{"formula": "Ba₂La₂Ag₂SeS₅", "sg": "Cm, #8", "xc": "hybrid DFT (HSE06)", "calculated smallest direct gap [eV]": 2.180}
{"formula": "CoNiGe4", "sg": "R-3m", "case": "at 5 GPa", "xc": "DFT (PBEsol)", "cell volume per atom [Å^3/atom]": 14.3}
{"formula": "ScAgOSe", "sg": "P4/nmm, #129", "xc": "MACE-MPA-0 (machine-learned potential)", "cell volume per atom [Å^3/atom]": 17.0}
{"formula": "HfSn₂Se₆", "sg": "R-3, #148", "case": "uniaxial strain ε = +2.4% along [11-20]", "xc": "BEEF-vdW", "cell volume per atom [Å^3/atom]": 29.8}
{"formula": "V₂TiMoS₈", "sg": "Pmm2, #25", "xc": "rVV10", "lowest optical phonon frequency at Γ (imaginary shown as negative) [1/cm]": 26.31}
{"formula": "Hf₃NbGa₂N₂", "sg": "P3m1, #156", "xc": "hybrid DFT (HSE06)", "calculated energy gap [eV]": 0.00}
{"formula": "ScFe₄Au", "sg": "F-43m, #216", "xc": "HISS", "calculated energy gap [eV]": 0.00}
{"formula": "CaPtGa₂Sn", "sg": "Fmm2, #42", "xc": "DFT (PBEsol)", "electronic DOS in a window of about ±0.4 eV centered on the Fermi energy [states/eV per atom]": 0.368, "highest Γ-point phonon frequency of the simulation cell [1/cm]": 220.9}
{"formula": "CsO (cesium peroxide)", "sg": "Cmce, #64", "case": "uniaxial strain ε = +0.75% along [010]", "xc": "DFT-LDA", "calculated smallest direct gap [eV]": 1.929}
{"formula": "zinc-blende cadmium sulphide", "xc": "SevenNet-l3i5 (machine-learned potential)", "cell volume per atom [Å^3/atom]": 26.2, "experiment": "volume = 24.81 Å³/atom (diffraction)"}
{"formula": "Cu₃TaSe₃Te", "sg": "R3m, #160", "xc": "optB88-vdW", "formation enthalpy [eV/atom]": -0.42}
{"formula": "CuBi₂F₈", "sg": "C2/m, #12", "xc": "DFT (r2SCAN)", "remark": "doubtful", "average electron effective mass [mₑ]": 3.12}